First-principles data

Calculations on NaGaPH in P3m1, #156 with HSE06 yield a computed minimum vertical band gap of 3.184 eV. Calculations on ordered Hg$_{0.5}$Zn$_{0.5}$S in Cm, #8 with PET-OMat-S (machine-learned potential) yield an arithmetic mean of the Voigt and Reuss shear moduli of 23.52 GPa, a Young's modulus (Voigt–Reuss–Hill average) of 62.17 GPa, a VRH Poisson's ratio of 0.322, a longitudinal acoustic velocity (polycrystalline average) of 3.901 km s⁻¹, a v$_{t}$ (polycrystal) of 2.000 km s⁻¹ and a Debye temperature from elastic wave velocities of 233.5 K. Calculations on CsRbK$_{2}$ZnP$_{2}$ in R3m, #160 with PET-OMat-S (machine-learned potential) (remark: without LO-TO splitting) yield a highest-frequency Γ mode without LO–TO splitting of 398 cm^-1. With DD-r²SCANH, we obtain for CdIn$_{2}$GeO$_{6}$ in R3, #146 a computed minimum vertical band gap of 3.780 eV. With HSE06, we obtain for α-calcium difluoride a computed bandgap energy of 9.45 eV. Experimentally, CaF2 (Fm-3m) has a band gap of 12.0 eV (approximate value). With HSE06, we obtain for K2NiF4-type Ca2SiO4 in I4/mmm (+4.5% shear strain between [001] and [100]) (remark: without LO-TO splitting) a highest-frequency Γ mode without LO–TO splitting of 741 cm^-1. With r²SCAN, we obtain for In$_{4}$PBi$_{3}$ in P-43m, #215 a volume per atom of 35.0 Å³/atom. Calculations on Si7C in I-42m (at 7.5 GPa) with MEAM (force field) yield a volume per atom of 16.5 Å³/atom. Calculations on Zn$_{3}$InAl in P6$_{3}$mc, #186 with PBEsol yield a lowest optical phonon frequency at Γ (imaginary shown as negative) of 11.86 cm^-1. With PBEsol, we obtain for CdSiBr6 in R-3 an elastic tensor component C$_{13}$ of 20.46 GPa, an elastic tensor component C$_{33}$ of 63.50 GPa, an elastic tensor component C$_{44}$ of 15.43 GPa, a VRH Poisson's ratio of 0.278, a longitudinal acoustic velocity (polycrystalline average) of 3.072 km s⁻¹ and a v$_{t}$ (polycrystal) of 1.704 km s⁻¹. With PBEsol, we obtain for FeAu$_{5}$ in Cmmm, #65 a lowest optical phonon frequency at Γ (imaginary shown as negative) of 59.08 cm^-1. Calculations on chalcopyrite magnesium silicon diphosphide with r²SCANh yield a computed bandgap energy of 2.09 eV. Measurements on it find a band gap of 2.34 eV (chalcopyrite, UV-vis-NIR transmittance). With mBJ, we obtain for LaY$_{3}$Pd$_{4}$O$_{10}$ in Pm, #6 (+2.4% equibiaxial strain in (001)) a computed minimum vertical band gap of 1.535 eV. Calculations on C15 TaCr$_{2}$ with LAK yield a computed bandgap energy of 0.00 eV. Calculations on AgCu2AsS4 in Pmn21 with MACE-MPA-0 (machine-learned potential) yield a B$_{0}$ of 55 GPa. Calculations on ordered Ta$_{2.5}$Nb$_{1.5}$Au in Amm2, #38 with PET-OMat-S (machine-learned potential) yield a volume per atom of 18.1 Å³/atom.